Simulation summary

BaSrMn2O6 (P63/mmc), +3% biaxial strain in the (0001) plane by DFT-PBEsol (remark: not the ground state) → a-axis lattice constant 5.714 angstrom, lattice parameter c 8.973 angstrom, ρ 5.639 g/cc, mean nearest-neighbour (NN) spacing 2.096 angstrom, shortest O nearest-neighbour distance 1.906 angstrom, d_max from O to its first coordination shell 1.927 angstrom
MnCu5 (P2/m, monoclinic), [001] axis strained uniaxially by +1.5% by DFT-PBE → a-axis lattice constant 4.465 angstrom, b lattice parameter 2.594 angstrom, lattice parameter c 6.443 angstrom, ρ 8.293 g/cc, mean nearest-neighbour (NN) spacing 2.578 angstrom, shortest Cu nearest-neighbour distance 2.576 angstrom
GeSi3 (Pmma) by DFT-PBE → a-axis lattice constant 3.911 angstrom, b lattice parameter 3.914 angstrom, lattice parameter c 11.07 angstrom, ρ 3.076 g/cc, mean nearest-neighbour (NN) spacing 2.386 angstrom
DyTbNi2Sb2 (P63/mmc, hexagonal) by DFT-PBE → a-axis lattice constant 4.315 angstrom, lattice parameter c 15.71 angstrom
ScGaO3 (P63/mmc), +1% uniaxial strain along [0001] by DFT-PBEsol → a-axis lattice constant 3.279 angstrom, lattice parameter c 11.85 angstrom, ρ 4.895 g/cc, mean nearest-neighbour (NN) spacing 1.972 angstrom, shortest Sc nearest-neighbour distance 2.138 angstrom, d_max from Sc to its first coordination shell 2.138 angstrom
La2PdCuSb4 (P-4m2, tetragonal), -3% biaxial strain parallel to (001) by DFT-PBEsol → a-axis lattice constant 4.284 angstrom, lattice parameter c 10.40 angstrom, ρ 8.133 g/cc, mean nearest-neighbour (NN) spacing 2.884 angstrom, shortest Cu nearest-neighbour distance 2.650 angstrom, d_max from Cu to its first coordination shell 2.650 angstrom
SnGeSiN4 (Pm, monoclinic) by DFT-PBE → a-axis lattice constant 8.161 angstrom, b lattice parameter 3.152 angstrom, lattice parameter c 8.217 angstrom, ρ 4.920 g/cc, mean nearest-neighbour (NN) spacing 1.817 angstrom, cell angle beta (conventional cell) 118.4 deg
Zn2AsI (R3m, rhombohedral), +1% biaxial strain parallel to (0001) by DFT-PBEsol → a-axis lattice constant 4.198 angstrom, lattice parameter c 21.34 angstrom, ρ 5.088 g/cc, mean nearest-neighbour (NN) spacing 2.477 angstrom, shortest As nearest-neighbour distance 2.345 angstrom, d_max from As to its first coordination shell 2.425 angstrom
LiTb4CrO8 (Cmmm) by PBE+U → a-axis lattice constant 5.285 angstrom, b lattice parameter 11.93 angstrom, lattice parameter c 5.266 angstrom
Cr3Mn3P2 (C2) by DFT-PBE → a-axis lattice constant 12.71 angstrom, b lattice parameter 4.433 angstrom, lattice parameter c 9.001 angstrom, cell angle beta (conventional cell) 134.8 deg
Ba2LaTaO6 (C2/m), +1% biaxial strain in the (001) plane by DFT-PBEsol → a-axis lattice constant 10.58 angstrom, b lattice parameter 6.121 angstrom, lattice parameter c 6.131 angstrom, ρ 7.109 g/cc, mean nearest-neighbour (NN) spacing 2.175 angstrom, shortest O nearest-neighbour distance 2.006 angstrom
PtPdSe4 (P21/c, monoclinic) by DFT-PBEsol → a-axis lattice constant 7.771 angstrom, b lattice parameter 5.734 angstrom, lattice parameter c 5.864 angstrom, ρ 7.847 g/cc, mean nearest-neighbour (NN) spacing 2.421 angstrom, cell angle beta (conventional cell) 90.70 deg
CoNi3SiGe3 (Pm, monoclinic) by DFT-PBEsol → a-axis lattice constant 5.308 angstrom, b lattice parameter 3.304 angstrom, lattice parameter c 5.779 angstrom, ρ 7.881 g/cc, mean nearest-neighbour (NN) spacing 2.303 angstrom, cell angle beta (conventional cell) 90.11 deg
rhombohedral perovskite GaLaO3, +2.4% biaxial strain parallel to (0001) by DFT-PBE → a-axis lattice constant 5.729 angstrom, lattice parameter c 13.27 angstrom, ρ 6.781 g/cc, mean nearest-neighbour (NN) spacing 2.115 angstrom, shortest La nearest-neighbour distance 2.439 angstrom, d_max from La to its first coordination shell 2.439 angstrom; vs experiment: unstrained GaLaO3 (high-temperature, LaAlO3 type, R-3c): a = 5.579, c = 13.54 Å (high-temperature phase, hexagonal axes); unstrained GaLaO3 (perovskite, Pnma): density = 7.208 g/cm³ (from unit-cell volume)
TiTaAlC (P-3m1), -1.5% biaxial strain in the (0001) plane by DFT-PBEsol → a-axis lattice constant 3.012 angstrom, lattice parameter c 13.88 angstrom, ρ 8.154 g/cc, mean nearest-neighbour (NN) spacing 2.301 angstrom, shortest Ta nearest-neighbour distance 2.150 angstrom, d_max from Ta to its first coordination shell 2.150 angstrom
ordered Hf0.8Zr0.2C (I4/mmm, tetragonal), +1.5% biaxial strain parallel to (001) by DFT-PBE → a-axis lattice constant 3.345 angstrom, lattice parameter c 23.15 angstrom, ρ 11.09 g/cc, mean nearest-neighbour (NN) spacing 2.310 angstrom, shortest Zr nearest-neighbour distance 2.334 angstrom, d_max from Zr to its first coordination shell 2.365 angstrom
Bi4PO4I (C2/m, monoclinic), +0.75% biaxial strain parallel to (001) by DFT-PBEsol → a-axis lattice constant 12.80 angstrom, b lattice parameter 3.890 angstrom, lattice parameter c 8.096 angstrom, ρ 9.035 g/cc, mean nearest-neighbour (NN) spacing 2.426 angstrom, shortest O nearest-neighbour distance 2.215 angstrom
InGaAsSb (Cm), +1% biaxial strain in the (010) plane by DFT-PBE → a-axis lattice constant 16.47 angstrom, b lattice parameter 4.338 angstrom, lattice parameter c 10.56 angstrom, ρ 5.235 g/cc, mean nearest-neighbour (NN) spacing 2.625 angstrom, shortest Sb nearest-neighbour distance 2.664 angstrom
MnZn7O8 (P3m1, trigonal) by PBE+U → a-axis lattice constant 6.613 angstrom, lattice parameter c 5.331 angstrom
ordered Zn0.5Cd0.5SiO3 (Cm, monoclinic), +1.5% biaxial strain parallel to (010) by DFT-PBEsol → a-axis lattice constant 11.70 angstrom, b lattice parameter 2.810 angstrom, lattice parameter c 6.058 angstrom, ρ 5.575 g/cc, mean nearest-neighbour (NN) spacing 1.843 angstrom, shortest Zn nearest-neighbour distance 1.947 angstrom
ErNi2Pb (Pnma, orthorhombic) by DFT-PBE → a-axis lattice constant 7.061 angstrom, b lattice parameter 6.820 angstrom, lattice parameter c 6.280 angstrom
ordered InGa0.5Al0.5S3 (P-6m2, hexagonal), at 2 GPa by DFT-PBE → a-axis lattice constant 3.973 angstrom, lattice parameter c 15.34 angstrom, ρ 4.106 g/cc, mean nearest-neighbour (NN) spacing 2.441 angstrom, shortest In nearest-neighbour distance 2.662 angstrom, d_max from In to its first coordination shell 2.668 angstrom
ordered Li2CdSn0.5Ge0.5S4 (Pm, monoclinic), at 2 GPa by DFT-r2SCAN → a-axis lattice constant 6.378 angstrom, b lattice parameter 7.807 angstrom, lattice parameter c 6.784 angstrom, ρ 3.443 g/cc, mean nearest-neighbour (NN) spacing 2.337 angstrom, shortest Ge nearest-neighbour distance 2.208 angstrom
TiMoO4F2 (Pmmm), at 2 GPa by DFT-PBE → a-axis lattice constant 3.760 angstrom, b lattice parameter 3.998 angstrom, lattice parameter c 7.599 angstrom, ρ 3.574 g/cc, mean nearest-neighbour (NN) spacing 1.887 angstrom, average distance from the Ti site to its 6 nearest neighbors 1.953 angstrom
hexagonal CsCdBr3 by DFT-PBE → a-axis lattice constant 7.893 angstrom, lattice parameter c 6.913 angstrom, ρ 4.318 g/cc, mean nearest-neighbour (NN) spacing 3.045 angstrom; vs experiment: a = 7.68, c = 6.73 Å (RbNiCl3 type, X-ray diffraction), density = 4.77 g/cm³ (hexagonal)
InGaNSb (R3m, rhombohedral), +1.6% biaxial strain parallel to (0001) by DFT-PBEsol → a-axis lattice constant 3.940 angstrom, lattice parameter c 19.56 angstrom, ρ 6.070 g/cc, mean nearest-neighbour (NN) spacing 2.192 angstrom, shortest Sb nearest-neighbour distance 2.575 angstrom, d_max from Sb to its first coordination shell 2.853 angstrom
Ti2HfCN2 (P3m1, trigonal) by DFT-PBEsol → a-axis lattice constant 3.082 angstrom, lattice parameter c 7.485 angstrom, ρ 8.476 g/cc, mean nearest-neighbour (NN) spacing 2.152 angstrom, shortest C nearest-neighbour distance 2.152 angstrom, d_max from C to its first coordination shell 2.219 angstrom
ferroelectric orthorhombic ZrO2, +2% biaxial strain parallel to (100) by DFT-PBEsol → a-axis lattice constant 5.185 angstrom, b lattice parameter 5.155 angstrom, lattice parameter c 5.175 angstrom, ρ 5.917 g/cc, mean nearest-neighbour (NN) spacing 2.089 angstrom, shortest O nearest-neighbour distance 2.060 angstrom; vs experiment: ZrO2 (Pca21): a = 5.26, b = 5.068, c = 5.077 Å (diffraction, on the paper's own axes); unstrained ZrO2 (monoclinic, P21/c): density = 5.65 g/cm³
TiSiO4 (Cmmm, orthorhombic), -0.75% biaxial strain parallel to (001) by DFT-PBEsol → a-axis lattice constant 6.192 angstrom, b lattice parameter 6.247 angstrom, lattice parameter c 2.798 angstrom, ρ 4.294 g/cc, mean nearest-neighbour (NN) spacing 1.818 angstrom, shortest O nearest-neighbour distance 1.792 angstrom
hydrophilite (CaCl2), -1% biaxial strain parallel to (100) by DFT-PBEsol → a-axis lattice constant 6.338 angstrom, b lattice parameter 6.338 angstrom, lattice parameter c 4.084 angstrom, ρ 2.247 g/cc, mean nearest-neighbour (NN) spacing 2.707 angstrom, shortest Cl nearest-neighbour distance 2.707 angstrom; vs experiment: CaCl2 (Pnnm): a = 6.24, c = 4.2 Å (on the paper's own axes); unstrained CaCl2 (hydrophilite, Pnnm): density = 2.22 g/cm³ (synthetic)
Er4Ni7Ge6 (Im-3m, cubic) by DFT-PBE → a-axis lattice constant 8.143 angstrom
Sc2GeSiO7 (Cm, monoclinic) by DFT-r2SCAN → a-axis lattice constant 6.536 angstrom, b lattice parameter 8.623 angstrom, lattice parameter c 4.816 angstrom, ρ 3.794 g/cc, mean nearest-neighbour (NN) spacing 1.749 angstrom, cell angle beta (conventional cell) 102.6 deg